Calculated properties

| compound | symmetry | functional | cell volume per atom [A^3/atom] | experiment |
|---|---|---|---|---|
| LiNO3·H2O | P1 | vdW-DF3-opt2 | 10 | - |
| LuFeSn intermetallic | F-43m | r2SCAN | 22 | - |
| RbBe2F5 (rubidium beryllium fluoride) | P321 | r2SCAN | 15 | RbBe2F5 (P1): volume 14.31 Å³/atom (diffraction) |
| Na3YCl6 | R-3 | r2SCAN+rVV10 | 26 | Na3YCl6 (P21/c): volume 25.23 Å³/atom (293 K, diffraction) |
| MgPd2H2 | I4/mmm | r2SCAN | 10 | - |
| Al3BC3 | P6_3cm | r2SCAN | 11 | - |
| Ni3GaAl3Si2 (nickel gallium aluminum silicide) | I-4m2 | r2SCAN | 14 | - |
| Mg6AuSb2 | P63/mcm | r2SCAN | 23 | - |
| ScAlO3 (scandium aluminum oxide) | R3c | r2SCAN+rVV10 | 10 | ScAlO3 (Pnma): volume 9.30 Å³/atom (293 K, diffraction) |
| ThCd3 intermetallic | P6_3/mmc | r2SCAN | 25 | - |
| Zr2NSe | P6_3/mmc | r2SCAN | 16 | - |
| YAlSi (yttrium aluminum silicide) | P-6m2 | r2SCAN | 20 | YAlSi (Cmcm): volume 19.57 Å³/atom (diffraction) |
| PdPtCuGa intermetallic | P4/nmm | r2SCAN | 14 | - |
| BaPd2H4 (barium palladium hydride) | I4/mmm | PBEsol | 11 | - |
| InHfNbN4 (indium hafnium niobium nitride) | Ima2 | r2SCAN | 13 | - |
| ZrNi2Si2 (zirconium nickel silicide) | I4/mmm | r2SCAN | 14 | volume 13.61 Å³/atom (diffraction) |